Q: What does WC give for Ti5Pt3 (space group Cmmm)?
A: The N(E) within ~0.4 eV of E<sub>F</sub> is 1.304 states/eV per atom.

Task: estimate the rSCAN result for La<sub>2</sub>Pd<sub>5</sub>Pt<sub>3</sub>Al<sub>6</sub> (space group Pm, #6).
Answer: N(E) within ~0.4 eV of E<sub>F</sub> 0.436 states/eV per atom

Q: What does HSE06 hybrid DFT give for Ru-site Pd in RuIrCo (space group I4mm, #107) (1 in 9) (remark: doubtful: the cells may be in different spin or electronic states, so their differences needn't come from the stated change)?
A: The N(E) within ~0.4 eV of E<sub>F</sub> is 0.616 states/eV per atom, the spin polarization near E<sub>F</sub> is 0.36 % and the total magnetization of the cell is 21.3 Bohr magnetons.

Q: What does HSEsol give for RuWO<sub>5</sub> (space group Pmma, #51)?
A: The N(E) within ~0.4 eV of E<sub>F</sub> is 0.127 states/eV per atom.

Q: What does GGA-PBEsol give for Ti-site Nb (site 2 of 3) in Ti<sub>5</sub>Ru<sub>6</sub>Zn (space group C2/m, #12) (1 in 10)?
A: The N(E) within ~0.4 eV of E<sub>F</sub> is 0.465 states/eV per atom.

Q: What does r²SCAN+rVV10 give for a neutral vacancy on the Au sublattice in Mn<sub>2</sub>AuC (space group P6<sub>3</sub>/mmc, #194) (32-atom cell)?
A: The N(E) within ~0.4 eV of E<sub>F</sub> is 0.392 states/eV per atom, the spin polarization near E<sub>F</sub> is -45.51 %, the total magnetization of the cell is 45.64 Bohr magnetons and the maximum local spin moment is 2.944 Bohr magnetons.

Task: estimate the mBEEF result for SrMg<sub>2</sub>ScAu<sub>4</sub> (space group R-3m, #166).
Answer: N(E) within ~0.4 eV of E<sub>F</sub> 0.518 states/eV per atom

In the lab, U2PN2 (P-3m1) shows an ordered moment of 1.7 μB (for U, 4 K, neutron diffraction).
Task: estimate the r2SCAN meta-GGA result for U2PN2 (space group P-3m1).
Answer: N(E) within ~0.4 eV of E<sub>F</sub> 0.862 states/eV per atom, spin polarization near E<sub>F</sub> 83.45 % and maximum local spin moment 1.509 Bohr magnetons

Q: What does BLYP give for a neutral vacancy on the Mg sublattice in MgVRuCo (space group F-43m, #216) (32-atom cell)?
A: The N(E) within ~0.4 eV of E<sub>F</sub> is 0.582 states/eV per atom.

Q: What does GGA-PBEsol give for Au-site In (site 1 of 2) in La<sub>2</sub>Au<sub>3</sub>Ag (space group Fmmm, #69) (1 in 18)?
A: The N(E) within ~0.4 eV of E<sub>F</sub> is 0.717 states/eV per atom.

Task: estimate the rev-vdW-DF2 result for Nb<sub>6</sub>MoSn (space group Pm-3, #200).
Answer: N(E) within ~0.4 eV of E<sub>F</sub> 0.750 states/eV per atom

Q: What does rMS-RPBEl give for Fe<sub>2</sub>GaB<sub>2</sub> (space group Cmmm, #65)?
A: The N(E) within ~0.4 eV of E<sub>F</sub> is 0.271 states/eV per atom, the spin polarization near E<sub>F</sub> is 2.63 % and the maximum local spin moment is 1.506 Bohr magnetons.